formula & symmetry & case & expt. & method & atomic volume [A^3/atom] \\
\hline
HfB$_2$O$_5$ & P4/nbm & - & - & DFT-r2SCAN & 10 \\
RuGa$_2$ & P6$_2$22 & non-spin-polarized & - & DFT-r2SCAN & 14 \\
HoB$_2$C$_2$ & P4/mbm & - & volume 10.09 Å³/atom (diffraction) & DFT-PBE & 10 \\
FeAlMoO$_6$ & Immm & - & - & DFT-PBE & 28 \\
Sc$_2$Pd$_2$In & P4/mbm & - & - & DFT-r2SCAN & 19 \\
VWN$_2$ & Pbcm & - & - & DFT-r2SCAN & 10 \\
Ti$_4$NiBi$_2$ & I4/mcm & - & - & DFT-PBE & 20 \\
Zn$_2$ThSe$_4$ & Cccm & - & - & DFT-r2SCAN & 24 \\
Ca$_2$Cl$_3$F & P4$_2$/mcm & - & - & r2SCAN+rVV10 & 22 \\
Li$_5$V$_3$O$_8$ & C2/m & - & - & r2SCAN+U & 9 \\
molybdenum dichloride & C2/m & - & MoCl2 (Cmce): volume 24.79 Å³/atom (diffraction) & r2SCAN+U+rVV10 & 24 \\
RuOs2O6 & P42/mnm & - & - & DFT-PBEsol & 10 \\
MnPt$_5$As & P4/mmm & - & - & DFT-r2SCAN & 16 \\
AgRhTe$_4$ & P2$_1$/c & - & - & DFT-r2SCAN & 26 \\
Nb$_3$MnP$_4$ & P-3m1 & - & - & DFT-r2SCAN & 16 \\
Cs$_2$NaCoCl$_6$ & Fm-3m & - & - & DFT-PBE & 28 \\